r2SCAN predicts that rhombohedral CuNbO3 (R-3c, #167) has a number of electrons in occupied 3d states per Cu atom of 9.7, a band center ε_3d − E_VBM of occupied Cu states of -0.78 eV, a number of electrons in occupied 4d states per Nb atom of 2.6, a band center ε_4d − E_VBM of occupied Nb states of -5.71 eV, a number of electrons in occupied 2p states per O atom of 4.9 and a band center ε_2p − E_VBM of occupied O states of -4.86 eV. r2SCAN+rVV10 predicts that Pr3MnBi5 (P63/mcm) has a magnetic moment at the manganese sites with 4f moments omitted of 4.17 Bohr magnetons. r2SCAN gives monoclinic Ca2Hf3O8 (C2/m, #12) a G of 54.8 GPa, a Young's modulus (Y) of 144 GPa, a Poisson's ratio σ of 0.31, a ρ of 6.75 g/cm^3, a bulk modulus (K) of 122 GPa and a Ranganathan–Ostoja-Starzewski anisotropy index of 0.88. r2SCAN gives Ti2CrNi (Fm-3m) an unscreened free-carrier plasma energy ħω_p of 3.11 eV, a lowest plasmon energy of 9.87 eV, a plasmonic FOM (−Re ε/Im ε) at 633 nm of 0.07, an opaque-surface solar absorptance α_sol of 37 %, a luminous transmittance T_lum for a 10 nm thin film of 18 % and an avg. Im ε_inter for λ from 800 to 2500 nm of 62. r2SCAN+U+rVV10 shifted to the HSE06 gap gives rhombohedral Na2CaMnCl6 (R3, #146) a photon energy hν at the 1 per micron onset of direct absorption of 6.43 eV, a calculated absorption onset relative to the band gap of 0.60 eV, a photon energy hν at the 10 per micron onset of direct absorption of 6.61 eV, a direct absorption coefficient at 589 nm of 0.00 per μm and an ideal solar cell efficiency for a 0.5 μm thick absorber with direct absorption only of 0.0 %. r2SCAN+rVV10 gives monoclinic C14H14BrNO4 (P2_1, #4) an enthalpy of formation of -0.2 eV/atom. r2SCAN predicts that rhombohedral Ti6WIn (R-3m, #166) has a bare plasma frequency ωpl of 1.67 eV, an rms electron group velocity at EF of 1.46 ×10⁵ m/s, a product of electrical resistivity ρ and carrier mean free path λ of 27.8 ×10⁻¹⁶ Ω m², a minimum unscreened plasma frequency of 1.20 eV, a largest principal value of ωp of 1.86 eV and a resistivity scaling figure of merit ρλ for the best axis of 23.1 ×10⁻¹⁶ Ω m². r2SCAN gives HfZr2Ti (I-4m2) an enthalpy of formation of 0.1 eV/atom. r2SCAN+U predicts that tetragonal ordered Ba0.5Sr0.5FeO3 (P4/mmm, #123) has a mean net atomic charge of Ba from Bader analysis of 1.58 e, a mean net atomic charge of Sr from Bader analysis of 1.64 e, a mean net atomic charge of Fe from Bader analysis of 1.95 e and a mean net atomic charge of O from Bader analysis of -1.19 e. r2SCAN+U gives trigonal RbUV2O8 (P-3m1, #164) a number of electrons in occupied 3d states per V atom of 2.9, a band center ε_3d − E_VBM of occupied V states of -3.69 eV, a number of electrons in occupied 2p states per O atom of 4.7 and a band center ε_2p − E_VBM of occupied O states of -2.77 eV. r2SCAN predicts that AgZnAl (P3m1) has a B0 of 99 GPa. r2SCAN gives tetragonal BaZn12 (I4/mmm, #139) a Vzz(Ba) of 5.34 ×10²¹ V/m², an EFG asymmetry (Ba) of 0.00, a size of the Ba NMR quadrupolar coupling CQ of 30.5 MHz and a position of the highest-frequency peak in the barium NQR spectrum of 15.2 MHz. r2SCAN+rVV10 gives Fr2O2 (Immm) a me* of 0.53 m0. r2SCAN predicts that Mn3Rh4Sb (I4/mmm) has a number of electrons in occupied 5p states per Sb atom of 3.3 and an EF-referenced center of mass of the occupied Sb 5p partial DOS of -5.25 eV. r2SCAN+U predicts that Cu3Fe(PO4)4 (Pm) has a magnetic moment at the Fe site of 3.97 Bohr magnetons. r2SCAN predicts that rhombohedral PdPt3Sb8 (R-3, #148) has a G of 60.1 GPa, a Young's modulus (Y) of 153 GPa, a Poisson's ratio σ of 0.27, a ρ of 10 g/cm^3, a bulk modulus (K) of 111 GPa and a Ranganathan–Ostoja-Starzewski anisotropy index of 0.41. r2SCAN+rVV10 gives monoclinic Ag3SbSe2S2 (C2, #5) an electron effective mass mn* (density of states) of 0.19 m0, an effective DOS Nc (T = 300 K) of 2.1e+18 per cm³, an energy offset of the second conduction band from the first of 1.29 eV, an effective mass of holes of 0.47 m0, a density-of-states mass md* for holes of 0.67 m0 and an effective density of states in the valence band at 300 K of 1.4e+19 per cm³. r2SCAN predicts that Ca3Zr2O7 (Cmcm) has a mean net atomic charge of Ca from Bader analysis of 1.59 e, a mean net atomic charge of Zr from Bader analysis of 2.64 e and a mean net atomic charge of O from Bader analysis of -1.44 e. r2SCAN predicts that tetragonal CaCu6Ga2 (P4/mmm, #123) has a cell volume per atom of 15 Å^3/atom. r2SCAN predicts that tetragonal Zr2ZnGa9 (P4/mmm, #123) has a mean net atomic charge of Zr from Bader analysis of 1.30 e, a mean net atomic charge of Zn from Bader analysis of 0.15 e and a mean net atomic charge of Ga from Bader analysis of -0.30 e. r2SCAN predicts that MgPd5Zn6 (Immm) has a Re εr at 633 nm wavelength of -11 and an imaginary part of the relative permittivity at 633 nm of 7.4. r2SCAN+rVV10 gives monoclinic La4SiPS2 (P2/m, #10) a reflectance at a wavelength of 450 nm of 30 %, a reflectance at a wavelength of 550 nm of 26 %, a reflectance at a wavelength of 633 nm of 26 % and a reflectance at a wavelength of 650 nm of 27 %. r2SCAN gives tetragonal CuAg3 (P4/nmm, #129) a single-crystal elastic constant C11 of 153 GPa, a single-crystal elastic constant C12 of 82.0 GPa, a single-crystal elastic constant C13 of 105 GPa, a single-crystal elastic constant C33 of 127 GPa, a single-crystal elastic constant C44 of 50.0 GPa and a single-crystal elastic constant C66 of 28.1 GPa. r2SCAN gives Gd2Ir2Be (Immm) an enthalpy of formation of -0.8 eV/atom. r2SCAN predicts that CsAl3P6O20 (Aea2) has a cell volume per atom of 14 Å^3/atom. Experimentally, CsAl3P6O20 (Aea2) has a volume of 13.50 Å³/atom (diffraction). r2SCAN predicts that cubic Y6Pd16Al7 (Fm-3m, #225) has a cell volume per atom of 17 Å^3/atom. r2SCAN predicts that RhGaGe (Ima2) has a single-crystal elastic constant C11 of 250 GPa, a single-crystal elastic constant C12 of 101 GPa, a single-crystal elastic constant C13 of 92.3 GPa, a single-crystal elastic constant C22 of 207 GPa, a single-crystal elastic constant C23 of 127 GPa and a single-crystal elastic constant C33 of 216 GPa. r2SCAN predicts that V2W5Cr (Pbam) has a mean net atomic charge of V from Bader analysis of 0.82 e, a mean net atomic charge of W from Bader analysis of -0.35 e and a mean net atomic charge of Cr from Bader analysis of 0.12 e. r2SCAN gives triclinic Li8NbO6 (P-1, #2) a largest sphere-integrated spin magnetisation of 0.45 Bohr magnetons. r2SCAN+rVV10 predicts that monoclinic Ac2NSBr (C2/m, #12) has an energy above hull (E_hull) of 23 meV/atom, an atomisation energy per atom of 5.56 eV/atom, a ρ of 6.84 g/cm^3 and a formation energy with SOC of -2.146 eV/atom. r2SCAN predicts that cubic BiCu7O12 (Im-3, #204) has an electron effective mass mn* (density of states) of 8.9 m0, an effective DOS Nc (T = 300 K) of 6.6e+20 per cm³, an energy offset of the next same-spin conduction band of 0.00 eV, an effective mass of holes of 1.2 m0, a density-of-states mass md* for holes of 2.9 m0 and an effective density of states in the valence band at 300 K of 1.2e+20 per cm³. r2SCAN+U predicts that Li2Mn2OF6 (P-1) has a Vzz(O) of -4.55 ×10²¹ V/m², an EFG asymmetry (O) of 0.60, a size of the O NMR quadrupolar coupling CQ of 2.82 MHz and a position of the highest-frequency peak in the oxygen NQR spectrum of 0.797 MHz.